With LAK, we obtain for Si₂SnGe (No. 9) (uniaxial strain ε = +1% along [001]) an average volume per atom of 25.0 A^3/atom.

With DFT-r2SCAN, we obtain for CuAgAl₂O₄ (copper silver aluminum oxide) (No. 82) an average volume per atom of 11.8 A^3/atom.

Calculations on Pb₃CdSeTe₃ (No. 38) with GFN1-xTB (tight binding) (remark: doubtful: it relaxed to a cell whose proportions differ from the given one's by over 8%) yield an average volume per atom of 28.9 A^3/atom.

Calculations on Mg₄S₂SeTe (No. 121) with DFT-r2SCAN yield an average volume per atom of 26.0 A^3/atom.

Calculations on BeCd₃Te₄ (beryllium cadmium telluride) (No. 121) with PET-OMAD-S (machine-learned potential) yield an average volume per atom of 30.7 A^3/atom.

Calculations on Sc3AlAsS3 (Immm) with DFT-HSE06 yield an average volume per atom of 18.3 A^3/atom.

Calculations on Ac₂SeSTe (No. 156) with DFT-r2SCAN yield an average volume per atom of 34.9 A^3/atom.

Calculations on intermetallic LaIrZn (No. 187) with DFT-PBEsol yield an average volume per atom of 21.2 A^3/atom.

With MACE-MPA-0 (machine-learned potential), we obtain for Ga₂AlBP₄ (No. 38) an average volume per atom of 18.5 A^3/atom.

Calculations on Na₄H₄TeS₃ (No. 1) with DFT-r2SCAN yield an average volume per atom of 18.3 A^3/atom.

Calculations on intermetallic ScZrCu₄Ga₂ (No. 187) with MACE-MPA-0 (machine-learned potential) yield an average volume per atom of 15.6 A^3/atom.

With HISS, we obtain for ZnGa2O4 (Imma) an average volume per atom of 10.1 A^3/atom.

Calculations on indium arsenide (No. 129) with r2SCAN+rVV10 yield an average volume per atom of 24.3 A^3/atom. When InAs (F-43m) is measured, the volume is 27.79 Å³/atom (diffraction).

With DFT-PBEsol, we obtain for Ta3Pt4Cu (Pmmm) an average volume per atom of 15.3 A^3/atom.

Calculations on BiSbSTeSe (Cm) with rVV10 yield an average volume per atom of 30.4 A^3/atom.

Calculations on HfGeSe₄ (No. 88) (uniaxial strain ε = +2.4% along [100]) with DFT-HSE06 yield an average volume per atom of 22.8 A^3/atom.

Calculations on Ga₂BAs₃ (No. 119) (biaxially strained by +3% in the (001) plane) with DFT-PBEsol yield an average volume per atom of 20.1 A^3/atom.

Calculations on Ga4SbAs3 (P-43m) with GFN1-xTB (tight binding) yield an average volume per atom of 25.3 A^3/atom.

Calculations on Rb₂SeCl₆ (No. 225) with DFT-PBEsol yield an average volume per atom of 27.5 A^3/atom. When it is measured, the volume is 27.59 Å³/atom (diffraction).

With r2SCAN+D4, we obtain for Ca₄N₂ClI (No. 166) (biaxially strained by +2.4% in the (112̄0) plane) an average volume per atom of 21.4 A^3/atom.

Calculations on Mg₂Sc₂MoWO₈ (No. 12) with DFT-r2SCAN (remark: not the ground state) yield an average volume per atom of 11.7 A^3/atom.

Calculations on CuBiW₂O₈ (copper bismuth tungsten oxide) (No. 1) with HSEsol yield an average volume per atom of 13.1 A^3/atom. Measurements on CuBiW2O8 (P1) find a volume of 13.12 Å³/atom (diffraction).

Calculations on Pd7In (I4/mmm) with DFT-HSE06 yield an average volume per atom of 15.4 A^3/atom.

Calculations on CuPtB2 (I-4m2) (at 4.5 GPa) with DFT-HSE06 yield an average volume per atom of 12.3 A^3/atom.